DFT results

| Compound | Space group | Method | Result | measured |
|---|---|---|---|---|
| La3SnSb | Cmmm | r2SCAN+rVV10 | lightness (L*) 72; a* value 0.00; yellowness (b*) 3; CIELAB chroma C* 3 | - |
| Pt8Cu2Ga | C2/m | r²SCAN | average Bader volume per Pt atom 16.2 Å^3; average Bader volume per Cu atom 10.2 Å^3; average Bader volume per Ga atom 10.1 Å^3 | - |
| Cu2CoSiS4 | Pmn21 | r²SCAN | formation energy per atom -0.6 eV atom⁻¹ | - |
| Mg3RuRh2Sn3 | P-62m | r²SCAN | density of states at the Fermi level 0.41 per eV per atom | - |
| Na2CaP4O12 | P4/nbm | r²SCAN | m_e* (∥ ab) 0.50 m_0; m_e* along c 0.57 m_0 | - |
| ScGa2Al | P4/mmm | r²SCAN | Drude plasma frequency 6.46 eV; RMS Fermi velocity 8.63 ×10⁵ m/s; ρ_0λ product 11.4 ×10⁻¹⁶ Ω m²; minimum plasma energy ħω_p 6.43 eV; largest intraband plasma frequency 6.48 eV; resistivity–mean free path product along the best axis 11.2 ×10⁻¹⁶ Ω m² | - |
| Sc4SbTe2Se | P2/m | r²SCAN | Sc 3d projected DOS at the Fermi level (states/eV per Sc atom) 0.98; Sb 5s projected DOS at the Fermi level (states/eV per Sb atom) 0.005; Sb 5p projected DOS at the Fermi level (states/eV per Sb atom) 0.061; Te 5s projected DOS at the Fermi level (states/eV per Te atom) 0.004; Te 5p projected DOS at the Fermi level (states/eV per Te atom) 0.073; Se 4p projected DOS at the Fermi level (states/eV per Se atom) 0.029 | - |
| C6H9NO3 | Pca21 | HSE06 | theoretical E_g^dir 6.23 eV; theoretical energy gap including spin-orbit interaction 6.20 eV | - |
| Ba2ScMoO6 | I4/mmm | r2SCAN+U | number of electrons in occupied 5p states per Ba atom 5.9; mean energy of the filled barium 5p states measured from the valence band edge -11.98 eV; number of electrons in occupied 3d states per Sc atom 1.2; mean energy of the filled scandium 3d states measured from the valence band edge -4.00 eV; number of electrons in occupied 4d states per Mo atom 3.5; mean energy of the filled molybdenum 4d states measured from the valence band edge -4.94 eV | - |
| BaNiRhAs2 | I-4m2 | r²SCAN | magnitude of C_Q(As) 7.60 MHz; highest nuclear quadrupole resonance frequency of arsenic 3.87 MHz | - |
| Na2TiVO5 | Cmc21 | r2SCAN+U | formation energy per atom -2.6 eV atom⁻¹ | - |
| Sr2YTaO6 | P21/c | HSE06 | theoretical E_g 5.5 eV | optical gap = 4.7 eV (at room temperature, from the onset of optical absorption) |
| NiHfON | P21/m | r²SCAN | number of electrons in occupied 2p states per N atom 4.2; nitrogen 2p band centre (filled states only, Fermi level at zero) -4.14 eV | - |
| ordered RbGa0.5Al0.5Se2 | Fddd | r2SCAN+rVV10 shifted to the HSE06 gap | refractive index extrapolated to infinite wavelength 2.07; high-frequency dielectric constant 4.30; RI at 589 nm 2.16; double refraction at long wavelengths 0.098; optical birefringence at 589 nm 0.107; Abbe number V_d 18 | - |
| V6GeSb | Pm-3 | r²SCAN | formation energy per atom -0.3 eV atom⁻¹ | - |
| LiFeF6 | P42nm | r2SCAN+U | in-plane (ab) hole effective mass 4.8 m_0; hole mass parallel to the c-axis 8.2 m_0 | - |